DFT results

[AM05] tetragonal ZrTiNbSb (I4/mmm): computed band gap = 0.00 eV
[HSE06@PBE] powellite (CaMoO4), (001) facet, 11.3 Å thick film: computed band gap = 5.19 eV [experimental value: bulk CaMoO4 (tetragonal scheelite, I41/a): band gap 4.5 eV (single crystal, optical absorption)]
[GW (G₀W₀@r2SCAN)] chalcopyrite Ga0.5Al0.5As (I-42d): computed band gap = 1.93 eV
[DFT-HSE06] Zr4NbPd3, film with its surfaces parallel to the (110) planes, ≈7 Å thick, Pd → Pt substitution at the outermost Pd sites: computed band gap = 0.00 eV
[DFT (LDA)] SrMg6Zn4 (P-6m2): computed band gap = 0.00 eV
[DFT-HSE06] Pb2Sn2Te3S (P4/mmm): computed band gap = 0.00 eV
[r2SCAN+SOC] trigonal BaLaAu2Sn2 (P-3m1): computed band gap = 0.00 eV
[PBEsol+DMFT] tetragonal CoPd4Ni4 (I4/mmm): computed band gap = 0.00 eV
[DFT-HSE06] monoclinic Zr2FeSi2 (C2/m), (010) facet, 7.7 Å thick film: computed band gap = 0.00 eV
[HSE12] trigonal Au3In4Bi3 (P3m1), (11-20) facet, 6.7 Å thick film: computed band gap = 0.00 eV
[DFT-r2SCAN] tetragonal DyAgSb2 (P4/nmm): computed band gap = 0.00 eV
[DFT-HSE06] GdLa2O3 (P-3m1): computed band gap = 0.00 eV
[DFT-HSE06] Hf2Ni4ZnIn, film with its surfaces parallel to the (10-10) planes, ≈7 Å thick, Ni → Co substitution at the outermost Ni sites: computed band gap = 0.00 eV
[DFT-HSE06] tetragonal Hf4CoBi2 (I4/mcm): computed band gap = 0.00 eV
[DFT-r2SCAN] rhombohedral PbSnTe2 (R-3m), (11-20) facet, 11.2 Å thick film: computed band gap = 0.20 eV
[DFT-HSE06] orthorhombic EuCrO3, (100) facet, 8.1 Å thick film (remark: not the ground state; doubtful): computed band gap = 0.93 eV